DFT results

formula	symmetry	case	theory	remark	result	measured
CdSbI	P21/m	-	rMGGAC	-	hole effective mass m_h* harmonically averaged over directions 0.339 m₀	-
Mg4HgSe2Te3	R3m	uniaxial strain ∥ [11-20]: +0.8%	GGA-PBEsol	-	conduction-band effective mass 0.11 m₀	-
orthorhombic tridymite (SiO2)	C2221	uniaxial strain ∥ [100]: -1%	non-SCC DFTB (tight binding)	-	atomic volume 14 A^3/atom	unstrained SiO2 (C2221): volume 15.08 Å³/atom (diffraction)
AgAuC4N4	P2/c	-	GGA-PBEsol	-	conduction-band effective mass 1.01 m₀	-
In4Ti5Ge	P4/mmm	-	HSE06	doubtful: it includes the strain energy of another functional's geometry	ΔE_f -0.3 eV atom⁻¹	-
Zn5CdMgO7	R3m	-	SG4	-	conduction-band effective mass 0.13 m₀	-
C5H3Br2N	Fmm2	-	r2SCAN+rVV10	-	ΔE_f 0.0 eV atom⁻¹	-
PtCo6Rh	P-6m2	-	BEEF-vdW	-	magnetization M 1.4 Bohr magnetons per atom	-
HfCdCu2Se4	I-42m	uniaxial strain ∥ [001]: -1%	MACE-MPA-0 (machine-learned potential)	-	energy difference ΔE with respect to the unstrained lattice 0.239 meV per atom; σ (uniaxial, tension positive) -0.299 GPa	-
Al2Cu3La	P6/mmm	-	GGA-PBEsol	-	bulk modulus 100 GPa	-
HfSc3N4	Cmmm	uniaxial strain ∥ [001]: -3%	TM	-	calculated VBM–CBM gap 0.0 eV	-
MgCu4Zr	F-43m	-	GGA-PBEsol	-	density of states within about 0.2 eV of the Fermi energy 0.440 states/eV per atom; Voigt–Reuss–Hill shear modulus 62.53 GPa; aggregate Young's modulus Y (VRH) 161.8 GPa; single-crystal elastic constant C11 194.8 GPa; single-crystal elastic constant C12 99.26 GPa; single-crystal elastic constant C44 74.87 GPa	-
NpGa3	P4/mmm	+1.5% uniaxial strain along [110]	optB86b-vdW	not the ground state	density of states within about 0.4 eV of the Fermi energy 1.663 states/eV per atom; largest on-site spin moment 3.478 μB	unstrained NpGa3 (Pm-3m): ordered moment 1.5 μB (for Np, Mössbauer spectroscopy)
B4NPAs2	P-4m2	-	GGA-PBEsol	-	ΔE_f 0.0 eV atom⁻¹	-
C4H6Cl10Ge4	P-1	+0.5% uniaxial strain along [010]	HSE06+D3	-	lattice constant a 6.378 Å; unit-cell edge length b 8.598 Å; lattice parameter c 9.341 Å; volumetric mass density 2.339 g/cm3; mean NN distance 1.669 Å; smallest first-neighbour distance of carbon 1.093 Å	-
AlGa4P5	R3m	(0001)-plane biaxial strain: +2.4%	GFN1-xTB (tight binding)	-	atomic volume 23 A^3/atom	-